Formula & Space group & System & Theory & Result & lab value \\
\hline
Li₂B₂Se₅ & No. 15 & - & r²SCAN+rVV10 & atomic volume 18 Å³ per atom & volume = 18.25 Å³/atom (diffraction) \\
GaMgF₅ & No. 20 & - & HSE & calculated band gap 8.4 eV & - \\
CdTb₄S₂ & No. 63 & - & r²SCAN & modulus of rigidity (G) 35 GPa; tensile modulus 90 GPa & - \\
In₂Ag₂SeS₃ & No. 5 & - & r²SCAN+rVV10 & ρ 5.15 g/cm^3; E_hull (compound itself excluded from the hull) 7 meV atom⁻¹; energy of cohesion 3.48 eV/atom & - \\
Ni₄Ti₄Ge₇ & No. 139 & (321) facet, spin polarisation off & r²SCAN & surface energy per unit area 1.6 J m⁻² & - \\
GdNaO₂ & No. 141 & - & r²SCAN & ρ 6.24 g/cm^3; E_hull (compound itself excluded from the hull) -118 meV atom⁻¹; energy of cohesion 5.65 eV/atom & - \\
Li₂SiSe₃ & No. 36 & - & r²SCAN & modulus of rigidity (G) 15 GPa; tensile modulus 39 GPa & - \\
beta-Zn2V2O7 & C2/m & - & r²SCAN & net magnetization 0.0 μB/atom & - \\
VHfSi & No. 139 & - & r²SCAN & enthalpy of formation -0.8 eV/atom & - \\
zirconium pentatelluride & No. 63 & - & rev-vdW-DF2 & atomic volume 34 Å³ per atom & - \\
InLi₅Cl₈ & No. 65 & - & r²SCAN & net magnetization 0.0 μB/atom & - \\
CoLa₈BaSi₆O₂₆ & No. 143 & - & r²SCAN & enthalpy of formation -3.4 eV/atom & - \\
VIn₂Se₄ & No. 164 & - & r²SCAN+rVV10 & modulus of rigidity (G) 17 GPa; tensile modulus 45 GPa & - \\
ZnMn₂N & No. 63 & - & the RPA on the rivals' mixture (on r²SCAN's orbitals) & RPA energy relative to competing phases 25 meV atom⁻¹ & - \\
NiLi₂Ge₂ & No. 55 & spin polarisation off & r²SCAN & enthalpy of formation -0.3 eV/atom & - \\
ordered Mg₀.₅Cd₀.₅Te & No. 115 & - & r²SCAN+rVV10 & atomic volume 34 Å³ per atom & - \\